How well do first-principles methods describe C2H6O6S2Zn (Cc)?

Volume
- calculated, r2SCAN+rVV10: 10.11 Å³/atom
- measured: 10.58 Å³/atom (295 K, diffraction)